Computed values

tetragonal RbTiF4 (rubidium titanium fluoride) (space group P4/mmm, tetragonal)
functional: r²SCAN+rVV10
net spin moment: 0.00 Bohr magnetons per atom

orthorhombic BaFe2Se3 (barium iron selenide) (space group Amm2, orthorhombic)
functional: HSE
calculated bandgap energy: 2.01 eV
measured: BaFe2Se3 (Pnma): band gap 0.25 eV (single crystal, 300 K, optical conductivity onset from reflectivity)

monoclinic CrV2Cl6 (chromium vanadium chloride) (space group Pc, monoclinic)
functional: r²SCAN+U+rVV10
calculated minimum vertical gap between the valence and conduction bands: 1.30 eV

orthorhombic HfAs2Te3 (space group Cmc21, orthorhombic)
functional: r²SCAN+rVV10
ρ: 7.11 g/cm³
energy relative to competing phases: 63 meV/atom
cohesive energy (E_coh): 3.82 eV per atom

monoclinic KCr3O8 (potassium chromium oxide) (space group C2/m, monoclinic)
functional: GGA-PBE
ρ: 2.84 g/cm³
energy relative to competing phases: -46 meV/atom
cohesive energy (E_coh): 5.12 eV per atom

tetragonal TmIrH2 (thulium iridium hydride) (space group P4/mmm, tetragonal)
functional: r²SCAN
remark: 4f moments left out
net spin moment: 0.00 Bohr magnetons per atom

trigonal Sr4Ta2O9 (strontium tantalum oxide) (space group P321, trigonal)
functional: HSE
remark: without LO-TO splitting
ω_max(Γ): 831 cm^-1

monoclinic Mn9O8Cl2 (space group C2/m, monoclinic)
functional: r²SCAN+U
maximum local magnetic moment: 4.25 μB
μ_0M_s: 0.24 T
E(lowest non-FM order) − E(FM): -64 meV per magnetic atom

monoclinic KAsSeS (space group Cm, monoclinic), temperature: 300, doping: 20
functional: r²SCAN
Nv*K* for electrons (n = 10²⁰ cm⁻³, T = 300 K): 1.9
best-to-worst-axis S²σ ratio at 300 K, at the electron concentration that maximises the best-axis S²σ: 26.6
complexity factor (p-type, 10²⁰ carriers/cm³, 300 K): 1.9
p-type power factor anisotropy at 300 K (best-axis peak over worst-axis value at the same doping): 13.6

orthorhombic La-Ni-In compound LaNiIn4 (space group Cmcm, orthorhombic)
functional: r²SCAN
mean atomic volume: 23.0 Å^3/atom
measured: volume 22.78 Å³/atom (diffraction)

orthorhombic ZnGaSbTe (space group Pmm2, orthorhombic)
functional: r²SCAN+rVV10
ρ: 5.64 g/cm³
energy relative to competing phases: 18 meV/atom
cohesive energy (E_coh): 2.86 eV per atom

hexagonal ScPtSi (scandium platinum silicide) (space group P-62m, hexagonal)
functional: r²SCAN
ρ: 9.16 g/cm³
energy relative to competing phases: 53 meV/atom
cohesive energy (E_coh): 6.01 eV per atom
N(EF): 0.39 per eV per atom

tetragonal ThAsN (space group I4/mmm, tetragonal), nonmagnetic calculation
functional: r²SCAN+rVV10
mean atomic volume: 20.9 Å^3/atom

nevskite (bismuth monoselenide) (space group P-3m1, trigonal)
functional: r²SCAN+rVV10
calculated bandgap energy: 0.00 eV

hexagonal V2Be3Ge (vanadium beryllium germanide) (space group P63/mmc, hexagonal)
functional: r²SCAN
ρ: 5.32 g/cm³
energy relative to competing phases: -79 meV/atom
cohesive energy (E_coh): 4.44 eV per atom
N(EF): 0.25 per eV per atom

ZrAuIn (space group F-43m)
functional: GGA-PBE
mean atomic volume: 23.0 Å^3/atom

alpha-cadmium sulfate
functional: GGA-PBE
shear modulus G: 23 GPa
elastic modulus: 61 GPa

tetragonal Pa-Pt-In compound Pa2Pt2In (space group P4/mbm, tetragonal)
functional: r²SCAN
ρ: 14.44 g/cm³
energy relative to competing phases: -90 meV/atom
cohesive energy (E_coh): 6.26 eV per atom
N(EF): 0.59 per eV per atom

monoclinic NaSr2RuO6 (sodium strontium ruthenium oxide) (space group P21/c, monoclinic)
functional: GGA-PBE
maximum local magnetic moment: 0.48 μB
μ_0M_s: 0.08 T
absolute DOS spin polarization at EF: 96 %
E(lowest non-FM order) − E(FM): 15 meV per magnetic atom

BiI3-type dysprosium iodide
functional: rev-vdW-DF2
remark: 4f levels left out
calculated bandgap energy: 2.66 eV

triclinic MnSbOF5 (space group P1, triclinic)
functional: r²SCAN+U
ρ: 4.24 g/cm³

Cd3In2S6 (space group P3m1)
functional: r²SCAN+rVV10
E_f: -0.72 eV per atom

orthorhombic Co-Ni-Zn compound Co2Ni3Zn5 (space group Cmmm, orthorhombic)
functional: r²SCAN
calculated bandgap energy: 0.00 eV

monoclinic Bi2NbO5Cl (space group Cm, monoclinic)
functional: HSE06+D3
mean atomic volume: 15.3 Å^3/atom

monoclinic Na-Ni-Sn compound NaNiSn (space group P21/c, monoclinic)
functional: r²SCAN
net spin moment: 0.00 Bohr magnetons per atom

cubic Fe9S8 (iron sulfide) (space group Fm-3m, cubic), double counting: fixed, kelvin: 600
functional: PBEsol+DMFT at 600 K with a fixed double counting
DMFT magnetic-ion character of the band-edge states (lesser of the two edge values, 0 if there is no gap or a broad band defines it): 0.0 %

tetragonal calcium selenogallate (CaGa2Se4) (space group I-4, tetragonal)
functional: HSE
calculated bandgap energy: 3.27 eV

triclinic Fe5Ti3O12 (iron titanium oxide) (space group P1, triclinic)
functional: r²SCAN
maximum local magnetic moment: 3.70 μB
μ_0M_s: 0.68 T
E(lowest non-FM order) − E(FM): -65 meV per magnetic atom

trigonal AgSbCl (space group P-3m1, trigonal), compare: mixture
functional: LDA against the same mixture
E(compound) − E(competing-phase mixture) in DFT-LDA: 148 meV/atom

NiFeO(SO4) (space group C2/c)
functional: r²SCAN+U
calculated minimum vertical gap between the valence and conduction bands: 2.32 eV

hexagonal NaZnP (sodium zinc phosphide) (space group P63/mmc, hexagonal)
functional: HSEsol
E_f: -0.48 eV per atom

monoclinic copper nickel tin sulfide (Cu2NiSnS4) (space group C2, monoclinic)
functional: r²SCAN
E_f: -0.44 eV per atom